Calculated properties

With DFT-r2SCAN, we obtain for cubic Sc-Rh-Ni compound ScRhNi4 (space group F-43m) a N(E) within ~0.4 eV of EF of 1.166 states/eV per atom, a degree of spin polarisation around EF of -58.45 % and a largest atomic spin magnetic moment of 0.618 Bohr magnetons.

With HISS, we obtain for NiGa2O4 (space group Imma) (remark: not the ground state) a calculated width of the largest electronic gap close to EF of 4.347 eV, a calculated HOMO-LUMO gap of 4.347 eV and a largest atomic spin magnetic moment of 1.752 Bohr magnetons. In experiments on NiGa2O4 (alloy, Fd-3m), the band gap is 3.8 eV (film, spectroscopic ellipsometry).

With DFT-HSE06, we obtain for monoclinic ordered Al2Te2.5S0.5 (space group Cm) an avg. distance from S to its 2 NNs of 2.311 angstrom and an avg. distance from Te to its 2 NNs of 2.620 angstrom.

Calculations on a (100)-oriented surface of phi-AgIn2 (space group I4/mcm) (6.8-Å-thick slab) with DFT-PBEsol yield an electron work function of 4.14 eV.

Calculations on monoclinic cadmium mercury sulfide (Cd2HgS3) (space group Cc) with GW (G₀W₀@PBE) yield a calculated width of the largest electronic gap close to EF of 0.849 eV and a calculated HOMO-LUMO gap of 0.849 eV.

Calculations on monoclinic SnSO5 (space group C2/c) with DFT-PBEsol yield an electron effective mass of 0.64 m_0.

With MACE-MPA-0 (machine-learned potential), we obtain for a V_Ta^0 center (site 2 of 3) in hexagonal tantalum molybdenum carbide (TaMoC2) (space group P-6) (relative to the pure elements, supercell of 36 atoms) a ΔEf of 5.86 eV.

Calculations on a Br_I center in orthorhombic ordered CrSeCl0.5I0.5 (space group Pmm2) (1-in-4 replacement) with TASK yield a net μ_spin per cell of 24 Bohr magnetons and a largest atomic spin magnetic moment of 3.458 Bohr magnetons.

Calculations on a (100)-oriented surface of tetragonal Zr-Au-Al compound Zr2AuAl2 (space group P4/mbm) (16.4-Å-thick slab) with DFT-HSE06 yield an electron work function of 3.79 eV.

Calculations on monoclinic ordered Sc0.5Al0.25In0.25N (space group Pm) with DFT-r2SCAN yield a volume per atom of 13.6 Å³ per atom.

Calculations on Sr2TaO4 (space group I4/mmm) with DFT-r2SCAN yield a volume per atom of 14.5 Å³ per atom.

With DFT-PBEsol, we obtain for a (100)-oriented surface of tetragonal Ba-Mg-Ag-In compound BaMgAg2In (space group I-4m2) (4.5-Å-thick slab) a γ_surf of 0.75 J m-2.

With r2SCAN+rVV10, we obtain for monoclinic Zr-Ni-Cu compound Zr2NiCu (space group P21/m) a calculated energy gap of 0.00 eV.

Calculations on a (100)-oriented surface of tetragonal Sr-Pt-Au-Sn compound SrPtAuSn2 (space group P4/nmm) (9.4-Å-thick slab) with BLYP (remark: doubtful) yield a N(E) within ~0.2 eV of EF of 0.532 states/eV per atom.

Calculations on a Pb_Ga center (site 4 of 7) in monoclinic Ga7N3P4 (space group Cm) (1-in-21 replacement) with r2SCAN+rVV10 (remark: doubtful: it includes the strain energy of another functional's geometry) yield an energy of substitution of 3.27 eV.

Calculations on SrTiF6 (space group R-3m) with DFT-r2SCAN yield a calculated minimum direct energy gap of 5.031 eV.

With vdW-DF2, we obtain for a (100)-oriented surface of orthorhombic potassium mercury aluminum sulfide (KHg2AlS4) (space group I222) (12.8-Å-thick slab) a CBM depth below vacuum of 4.39 eV.

Calculations on Sc4Ir2Si (space group R-3m) with DFT-r2SCAN yield a volume per atom of 18.8 Å³ per atom.

With DFT (LDA), we obtain for a (11-20)-oriented surface of rhombohedral cesium copper antimonide (Cs5CuSb2) (space group R-3m) (12.7-Å-thick slab) a CBM depth below vacuum of 1.16 eV.

With DFT-r2SCAN, we obtain for Li substituting for Ag in AgAlTe2 (space group I-42d) (1 in 8) an a of 6.378 angstrom, a lattice constant c of 12.06 angstrom, an average bond length at the dopant site (4 nearest neighbors) of 2.761 angstrom and a change in average atomic volume of -0.252 %.

With DFT-HSE06, we obtain for a v_Ge^0 center in cubic ordered V3Sn0.5Ge0.5 (space group Pm-3) (relative to the pure elements, supercell of 32 atoms) (remark: doubtful: it includes the strain energy of another functional's geometry) a ΔEf of 5.48 eV.

Calculations on La3RhNi2Sn3 (space group P-62m) with BEEF-vdW yield a N(E) within ~0.2 eV of EF of 0.460 states/eV per atom.

Calculations on an O_i^0 center in orthorhombic KPO2F2 (space group Pnma) (cell size N_atoms = 24) with DD-r2SCANH yield a calculated width of the largest electronic gap close to EF of 10.80 eV and a calculated HOMO-LUMO gap of 10.80 eV.

With SevenNet-0 (machine-learned potential), we obtain for monoclinic LaBiO2Se (space group P21/m) a B0 of 65 GPa.

With DFT-HSE06, we obtain for Hf2CuGe (space group P21/m) (remark: doubtful: it includes the strain energy of another functional's geometry) a ΔEf of -0.48 eV/atom.

Calculations on a H_i^0 center in tetragonal copper aluminum phosphide (Cu5AlP) (space group P4/mmm) (relative to the pure elements, supercell of 28 atoms) with DFT-r2SCAN yield a ΔEf of 0.46 eV.

Calculations on tetragonal ordered CdS0.5Te0.5 (space group I-42d) with DFT-r2SCAN yield an elastic constant C33 of 61.42 GPa, an elastic constant C44 of 23.25 GPa, a Poisson's ratio νH in the Hill approximation of 0.357, a polycrystalline longitudinal sound velocity of 3.631 km s⁻¹, an isotropic aggregate VS of 1.710 km s⁻¹ and a Debye characteristic temperature from elastic data of 184.5 K.

Calculations on tetragonal Fe-Pt-Au compound Fe2PtAu (space group P4/mmm) with OFR2 yield a net spin moment of 1.56 μB per atom.

Calculations on orthorhombic EuH2C2O6 (space group Amm2) with DFT-r2SCAN yield a largest atomic spin magnetic moment of 5.902 Bohr magnetons.

With r2SCAN+D3(BJ)-ATM+SOC, we obtain for a neutral Ta vacancy (site 2 of 3) in ZrTa3Nb4 (space group P4/mmm) (32-atom cell) a N(E) within ~0.4 eV of EF of 1.226 states/eV per atom.

With DFT-PBEsol, we obtain for tetragonal strontium platinum indium germanide (Sr2Pt3InGe4) (space group P-4m2) a N(E) within ~0.4 eV of EF of 0.414 states/eV per atom.

Calculations on a neutral Ge-on-As antisite in Fr2GeAs2 (space group C2/c) (30-atom cell, from the pure elements) with r2SCAN+D3(BJ)-ATM yield a ΔEf of 1.30 eV.